First-principles data

Ge₆Si (001) surface in C2/m, No. 12, 9.2 Å film, hydrogen-capped by PBE0@PBE → computed Eg (direct) 2.361 eV
cuprous sulfide, (001) surface slab, about 8 Å thick by HSE → computed Eg (direct) 2.513 eV
CdZn₂O₃ in C2, No. 5 by HSE06@PBE → computed Eg (direct) 1.709 eV
LaSi₂NbO₈ (100) surface in I4̄m2, No. 119, 10.3 Å film by HSE06@PBE → computed Eg (direct) 4.461 eV
BiSbSTe₂ in R3m, No. 160, two-dimensional crystal, 2 layers by PBE0@PBE → computed Eg (direct) 1.317 eV
alpha-germanium monosulfide, two-dimensional crystal, 2 layers by LDA → computed Eg (direct) 1.387 eV; vs experiment: bulk GeS (Pnma): smallest direct gap = 1.59 eV (single crystal, 295 K, photoreflectance)
cubic gallium(III) nitride (110) surface, 7.9 Å film by PBEsol+D3 → computed Eg (direct) 1.734 eV; vs experiment: bulk GaN (zincblende, F-43m): band gap = 3.3 eV (0 K)
MgZnBr4 in P2/m by PBE+D3(BJ) → computed Eg (direct) 3.416 eV